DFT results

When rhombohedral PbSnSSe(11-20) surface [#160] (t_film = 6.3 Å) is calculated with DFT-HSE06, the E_vac − E_VBM is 4.4 eV.
We ran HSE06@PBE on a neutral W-on-Mo antisite defect (next to 6 Se) in trigonal ordered W0.5Mo0.5SSe [#156] (periodic cell with 36 atoms) and found that its theoretical maximum bandgap in the neighbourhood of the Fermi energy is 1.213 eV and its theoretical energy of the lowest unoccupied state relative to the highest occupied state is 1.213 eV. When W0.5Mo0.5SSe (alloy, P63/mmc) is measured, the optical gap is 1.74 eV (nanostructure, UV-Vis absorbance).
We ran DFT-PBEsol on tetragonal SnWO4(110) surface [#109] (t_film = 9.5 Å) (remark: doubtful: the cell isn't fully relaxed) and found that its surface formation energy is -0.3 J/m².
When As substituting for Se (site 5 of 5) in Pt3SSe5 [Cm] (1 in 15) is calculated with DFT-r2SCAN, the density of states within about 0.4 eV of the Fermi energy is 0.171 states/eV per atom.